First-principles data

Task: estimate the optPBE-vdW result for Cd2 O4 Pb1 (Pbam).
Answer: density of states within about 0.4 eV of the Fermi level 0.405 states/eV per atom

Q: What does DFT (LDA) give for KTaSe2 (P63/mmc)?
A: The lowest optical phonon at the zone centre (negative if imaginary) is 36.09 cm⁻¹.

Task: estimate the DFT-PBEsol result for Bi6 O12 Te1 (R-3).
Answer: hole mass (harmonic mean over directions) 1.341 m_e, shear modulus (Hill average) 29.57 GPa, Young's modulus (Hill average) 80.94 GPa, elastic constant C11 135.0 GPa and elastic constant C12 78.62 GPa

Task: estimate the r2SCAN+D4+SOC result for Al5 As1 Ga1 P5 (P1).
Answer: mean electron effective mass 0.32 m_e

Task: estimate the OFR2 result for Cr1 N3 Ti2 (I4/mmm).
Answer: volume 9.2 Å³/atom

Q: What does DFT-PBEsol give for zirconium germanate (P4/nbm) (+2% biaxial strain in the (001) plane, other dimensions held) (remark: doubtful)?
A: The hole mass (harmonic mean over directions) is 2.157 m_e.

Task: estimate the PET-OMAD-S (machine-learned potential) result for Ir1 Te3 Y4 (Cmmm) (Imma order) (remark: doubtful: a label or description may not fit the structure that was computed).
Answer: energy relative to the Cmmm order 0.005 meV/atom

Task: estimate the DFT-r2SCAN result for C2 Li1 O6 V1 (R-3).
Answer: bulk modulus 82 GPa

Task: estimate the r2SCAN+rVV10 result for CuIn2AlO5 (P3m1).
Answer: density 6.249 g/cm³, mean distance to the nearest neighbour 2.043 Å, lattice constant a 3.186 Å, lattice constant c 12.10 Å and mean distance from the In site to its 3 nearest neighbours 2.037 Å

Task: estimate the TPSS result for Mg2PdAl (P63/mmc).
Answer: volume 18.1 Å³/atom

Q: What does DFT-HSE06 give for Li9 N1 Se3 (Pm-3m)?
A: The formation energy is -1.09 eV/atom.

Q: What does rMS-RPBEl give for Rb2VCl2Br4 (I4/mmm) (spins parallel)?
A: The volume is 38.1 Å³/atom.

Q: What does DFT-r2SCAN give for Ag2CdGeSe2Te2 (P1) (remark: doubtful: it includes the strain energy of another functional's geometry)?
A: The formation energy is -0.19 eV/atom.

Q: What does DFT-r2SCAN give for Al2 Hf1 N2 V1 (Amm2)?
A: The formation energy is -0.61 eV/atom.

Task: estimate the DFT (LDA) result for As1 Bi1 In2 (P-4m2).
Answer: elastic constant C44 22.98 GPa, Poisson's ratio (Hill average) 0.326, longitudinal speed of sound in a polycrystal 3.313 km/s, transverse speed of sound in a polycrystal 1.683 km/s and elastic Debye temperature 176.2 K

Q: What does DFT-r2SCAN give for Au1 Ni2 Pt2 Sc1 (Imm2) (+2.4% biaxial strain in the (001) plane)?
A: The density of states within about 0.2 eV of the Fermi level is 0.760 states/eV per atom and the mean in-plane stress, positive in tension is 5.962 GPa.

Q: What does DFT-PBEsol give for Sc2 Se1 Te1 (P4/mmm)?
A: The density of states within about 0.2 eV of the Fermi level is 0.673 states/eV per atom, the mean Fermi velocity is 5.655 10⁵ m/s, the shear modulus (Hill average) is 34.51 GPa, the Young's modulus (Hill average) is 90.31 GPa, the elastic constant C11 is 124.9 GPa and the elastic constant C12 is 89.89 GPa.

Q: What does DFT-HSE06 give for Al1 As1 N1 Sb1 (P3m1) (on the lattice of InAlNSb)?
A: The density of states within about 0.2 eV of the Fermi level is 0.240 states/eV per atom.

Task: estimate the r2SCAN+rVV10 result for Zr2TiS6 (P-31c).
Answer: formation energy -1.75 eV/atom

As measured, unstrained Cs2PtI6 (Fm-3m) has a volume of 40.73 Å³/atom (diffraction).
Task: estimate the optB88-vdW result for cesium hexaiodoplatinate (Fm-3m) (+1.5% biaxial strain in the (111) plane).
Answer: volume 40.2 Å³/atom

Task: estimate the r2SCAN-L result for Hf3ZrC2S2 (P-6m2) (P-6m2 order with 15% unlike pairs).
Answer: density of states within about 0.4 eV of the Fermi level 0.214 states/eV per atom

Q: What does DFT-HSE06 give for Mn2Co4AlSn (R-3m)?
A: The calculated band gap is 0.00 eV.

Q: What does DFT-HSE06 give for C1 Ga2 Lu4 (I4/mmm)?
A: The formation energy is -0.53 eV/atom.

Task: estimate the HISS result for Sc8Pt4Cu2ZnCd (P2/m) (-1.6% biaxial strain in the (001) plane).
Answer: calculated band gap 0.00 eV